Simulation summary

compound; space group; system; theory; remark; result; experiment
manganese thiophosphate; -; two-dimensional crystal; HSEsol; not the ground state; electron affinity 4.48 eV; -
Sn3GeSi2N8; Pm; biaxial ε_∥ = +1.5%, (100) plane; PET-OMAD-S+D3(BJ) (machine-learned potential); -; volume 13.4 Å³ per atom; -
Al8Cu6IrRu; Cmmm; +0.5% axial strain in the [100] direction; GGA-PBE; -; "lattice constant a 6.041 Å; lattice constant b 22.97 Å; lattice constant c 3.108 Å; density 6.857 g/cm³; mean distance to the nearest neighbour 2.582 Å; shortest distance from Cu to its first shell of neighbours 2.574 Å"; -
Ni3PtCo3W; P-4m2; -2% axial strain in the [110] direction; CHGNet 0.3.0 (machine-learned potential); -; volume 11.9 Å³ per atom; -
AlLu2LaO6; Pmn21; -; MACE-MPA-0 (machine-learned potential); -; "shear modulus (Hill average) 50.06 GPa; Young's modulus (Hill average) 132.2 GPa; Poisson's ratio (Hill average) 0.321; longitudinal speed of sound in a polycrystal 4.989 km/s; transverse speed of sound in a polycrystal 2.562 km/s; elastic Debye temperature 360.4 K"; -
PbGeTi2O6; P4/mmm; -; GGA-PBEsol; -; volume 11.7 Å³ per atom; -
W2InCuO8; C2/c; +2.4% biaxial strain parallel to (100), zero out-of-plane strain; GGA-PBEsol; -; "mean distance to the nearest neighbour 1.912 Å; shortest distance from In to its first shell of neighbours 2.158 Å; longest distance from In to its first shell of neighbours 2.264 Å"; -
CsCl-type LiPd; -; biaxial ε_∥ = -1%, (001) plane; GGA-PBEsol; without LO-TO splitting; highest zone-center phonon frequency 406 cm⁻¹; -
MgCaSeTe; R3m; -; PBE0@PBE; -; calculated smallest direct gap 3.282 eV; -
cubic perovskite calcium zirconium trioxide; -; -; PET-MAD-S 1.6 (machine-learned potential); -; volume 13.9 Å³ per atom; volume = 12.99 Å³/atom (diffraction)
zinc aluminate spinel; Fd-3m; -; PBE0@PBE; -; calculated smallest direct gap 6.706 eV; -
Ge2S3Te; R-3m; -; SevenNet-l3i5 (machine-learned potential); -; lowest optical phonon at the zone centre (negative if imaginary) 46.10 cm⁻¹; -